Computed values

According to MS0, orthorhombic Mg₄Zn₄S₃O₂SeTe₂ (space group #25) (remark: doubtful: it includes the strain energy of another functional's geometry) has a mixing energy relative to Zn₈S₃O₂SeTe₂ and Mg₈S₃O₂SeTe₂ in the Pmm2 structure of 7.699 meV per atom.

According to r²SCAN, Hf substituting for Pd in B2 PdCu (space group Pm-3m) (1 in 16) has an a-axis length of 2.991 angstrom, an average nearest-neighbor distance at the 8-coordinate dopant site of 2.663 angstrom and a volumetric strain based on volume per atom of 1.113 %.

According to GGA-PBEsol, tetragonal Mn₂Fe₅Ni₇ (space group #123) has an a-axis length of 2.452 angstrom and a lattice parameter c of 24.87 angstrom.

At the DFT-LDA level, Cd substituting for Au in Y2Rh3Au (space group R-3m) (1 in 4) shows a density of states N(E) averaged over approximately EF ± 0.4 eV of 0.809 states/eV per atom.

At the DFT-LDA level, the (101) tetragonal Al₂TeSe₄ surface (space group #87) (9.7 Å film) (remark: doubtful: it includes the strain energy of another functional's geometry) shows a surface energy σ of 0.40 J m-2.

At the r²SCAN level, monoclinic Ta₂VO₆ (space group #12) shows an electron effective mass m* of 1.34 m_0.

At the GGA-PBEsol level, CaRh3GaGe (space group P-6m2) shows a density of states N(E) averaged over approximately EF ± 0.4 eV of 0.512 states/eV per atom.

At the PET-OMAD-S (machine-learned potential) level, orthorhombic Ti₅Re₂Mo (space group #25) shows a bulk modulus of 153 GPa.

According to HSE, Ta substituting for Ti in β-Ti3Au (space group Pm-3n) (1 in 24) has an energy of substitution of 0.20 eV.

Experimentally, Cu3SbSe4 (I-42m) has a volume of 22.59 Å³/atom (diffraction). According to r²SCAN, orthorhombic Cu₃SbSe₄ (space group #25) has a mean atomic volume of 22.9 Å^3/atom.

According to HSE, a neutral Zn-on-Cu antisite (site 1 of 3) in Sc3Cu2Zn (space group P-3m1) (36-atom cell, from the pure elements) (remark: doubtful: it includes the strain energy of another functional's geometry) has a ΔEf of -0.15 eV.

According to HSE12, indium at the manganese position (In_Mn) in a sheet of HMnCl₃ (1 in 6) (remark: not the ground state; doubtful) has an ionization potential (IP) of 6.11 eV.